When Li4Al3NbO8 (P3m1) is calculated with r2SCAN, the volume per atom is 8.5 Å³ per atom. We ran r2SCAN on Al2SnO5 (P2/m) (temperature: 300, grain: 1) and found that its phonon thermal conductivity κph in the direction where it is highest, from the Boltzmann equation with r2SCAN at 300 K is 40.38 W/(m K), its r2SCAN-BTE orientationally averaged lattice thermal conductivity at 300 K in the isotopically pure limit is 26.03 W/(m K), its fractional four-phonon contribution to the inverse lifetime of heat-carrying phonons at 300 K from Boltzmann transport theory at the r2SCAN level is 14.0 %, its mean free path above which phonons carry half of the heat at 300 K (Boltzmann transport, r²SCAN) is 71.6 nm, its phononic thermal conductivity κph parallel to the crystallographic a axis at 300 K from the BTE at the r2SCAN level is 20.59 W/(m K) and its r2SCAN lattice thermal conductivity κL in the b direction at 300 K from the phonon Boltzmann equation is 40.38 W/(m K). We ran strained cells' levels (r2SCAN, without spin-orbit coupling) on CsNaGa2Sb8 (Pmn21) (temperature: 600, bands: hse06, carriers: electrons, doping: 19) and found that its deformation potential constant E1 for electrons is 3.6 eV. We ran r2SCAN on Sr8Zr2Ta19Fe19Co2Sb21S8 (Imm2) and found that its net magnetization is 0.00 Bohr magnetons per atom. We ran r2SCAN+D4 on Ge5Si7As2 (P3m1) and found that its density ρ is 3.88 g/cc and its energy relative to competing phases is 36 meV/atom. We ran LDA on Pt2Te3 (P63/mmc) and found that its volume per atom is 22.5 Å³ per atom. In the lab, Pt2Te3 (R-3m) shows a volume of 23.54 Å³/atom (diffraction). We ran r2SCAN on a Cu3GaS4(120) slab (P2221) and found that its surface energy is 0.55 J/m2. When Cd2Sn2GeTe3SeS (P3m1) is calculated with r2SCANh, the calculated band gap is 1.05 eV.